First-principles data

Within HSEsol, Na2ZnSiTe4 in P4/nbm is found to have a calculated smallest valence-to-conduction band separation at the same k-point of 1.36 eV, a calculated electronic band gap E_g with SOC included of 1.03 eV, a mass per unit volume of 4.91 g cm⁻³ and an E_compound − E_competing phases of 39 meV/atom.
Within r2SCAN, RbAuF4 (rubidium tetrafluoroaurate) in Pm-3m, #221 is found to have a volume per atom of 26.8 A^3/atom. Experiment gives RbAuF4 (I4/mcm) a volume of 18.86 Å³/atom (diffraction).
Within PBE, SmNi2Ge2 in I4/mmm, #139 is found to have a formation energy of -0.70 eV atom⁻¹.
LiAs (lithium monoarsenide) in P2_1/c, #14 was studied in r2SCAN, where its mass per unit volume equals 3.76 g cm⁻³, its E_compound − E_competing phases equals -9 meV/atom and its crystal binding energy relative to isolated atoms equals 2.80 eV atom⁻¹. In the lab, it shows a density of 3.77 g/cm³ (monoclinic, X-ray).